Simulation summary

Compound; Space group; System; Functional; Remark; Result; experimental value
Mo2S3Te; -; 2D form, +1.5% in-plane biaxial strain; HSE06@PBE; -; E_vac − E_VBM 5.6 eV; -
L12 TaRh3; Pm-3m; -; GGA-PBEsol; -; atomic volume 14 A^3/atom; volume 14.38 Å³/atom (diffraction)
awaruite (FeNi3); -; -; GGA-PBE; -; net spin moment 1.2 μB per atom; saturation moment per atom 1.2 μB (Cu3Au type, ordered, approximate)
ZnPt2Se3; P-3m1; -; PET-OMat-S (machine-learned potential); -; "Hill shear modulus 20.85 GPa; Hill-averaged Young's modulus 56.55 GPa; c11 120.6 GPa; c12 51.55 GPa; c13 46.34 GPa; c33 76.32 GPa"; -
Al2Zr5C3; R-3m; under biaxial strain of -4.5% in the (0001) plane; GGA-PBEsol; -; "mean density of states in a window of roughly ±0.2 eV centred on EF 0.401 states/eV per atom; strain-induced change in total energy 74.70 meV atom⁻¹; average in-plane normal stress (+ tensile, − compressive) -16.66 GPa"; -
LiLaSb2O7; I-4m2; -; PET-OMat-S+D3(BJ) (machine-learned potential); -; atomic volume 14 A^3/atom; -
Hf3Si3N8; R3; -; GGA-PBEsol; -; harmonic mean of the directional hole effective masses 1.593 mₑ; -
zinc metasilicate; C2/m; P = 6 GPa; GGA-PBE; -; "a-axis lattice constant 13.30 angstrom; b 2.815 angstrom; unit cell dimension c 5.356 angstrom; ρ_calc 4.881 g/cc; mean NN distance 1.777 angstrom; Zn-site bond length averaged over the 6 nearest neighbours 2.254 angstrom"; ZnSiO3 (ilmenite, R-3) at ambient pressure: density 5.253 g/cm³ (X-ray density, powder X-ray diffraction)
AlInSe3; R-3; -; r²SCAN; -; calculated band gap Eg 0.7 eV; -
Au2PbHfO4; P-3m1; -; r²SCAN; -; calculated band gap Eg 0.0 eV; -
Cr3GaB4; Pmmm; -; GGA-PBE; -; enthalpy of formation -0.3 eV per atom; -
GaBN2; P-62m; -; r²SCAN+rVV10; -; conduction-band effective mass 0.40 mₑ; -
Mn2TlS2; I4/mmm; -; GGA-PBEsol; -; enthalpy of formation -0.5 eV per atom; -
CsLi3S2; P-3m1; +2% biaxial strain in the (0001) plane; r²SCAN; doubtful; harmonic mean of the directional hole effective masses 2.656 mₑ; -
gallium arsenide; -; under biaxial strain of +2.4% in the (110) plane; bond-order (force field); -; atomic volume 23 A^3/atom; unstrained GaAs (F-43m): volume 22.59 Å³/atom (diffraction)
LaKO2; R-3m; -; GGA-PBEsol; -; atomic volume 18 A^3/atom; volume 18.49 Å³/atom (diffraction)
Ni2PdCo; Pmm2; -; GGA-PBEsol; -; "mean density of states in a window of roughly ±0.2 eV centred on EF 1.424 states/eV per atom; mean Fermi velocity ⟨vF⟩ 2.135 10⁵ m/s; spin polarisation in the vicinity of the Fermi level -78.38 %; largest single-site spin moment (m_max) 1.801 μ_B"; -
InScN2; C2/m; under biaxial strain of -0.75% in the (001) plane; r²SCAN; -; calculated band gap Eg 1.9 eV; -
willemite-II Si3N4; I-43d; at 6 GPa; GGA-PBEsol; -; "minimum optical phonon frequency ω_min at the Γ point (imaginary modes negative) 271.3 cm^-1; ε∞ (isotropic average) 4.694"; Si3N4 (P63/m) at ambient pressure: electronic permittivity 4
Sn2LaKO6; I-42m; under biaxial strain of -2.25% in the (001) plane; GGA-PBEsol; -; "strain-induced change in total energy 12.49 meV atom⁻¹; average in-plane normal stress (+ tensile, − compressive) -6.658 GPa"; -
La3Si2N3O4; Immm; under biaxial strain of +0.75% in the (001) plane; revTPSS; -; conduction-band effective mass 0.47 mₑ; -
cesium carbonate; P6_3/mcm; -; MACE-MPA-0 (machine-learned potential); -; enthalpy of formation -1.8 eV per atom; Cs2CO3 (P21/c): formation enthalpy -271.88 kcal/mol (298 K)
GeSi2O6; C222; -; HSE06@PBE; -; calculated band gap Eg 6.7 eV; -
Hf2SrBaO6; P4/mmm; ε_[110] = +1%, uniaxial; rev-vdW-DF2; doubtful: the cells may differ in a second way, such as a distortion that only some of them made, so their differences needn't come from the stated change; calculated minimum vertical band gap 3.829 eV; -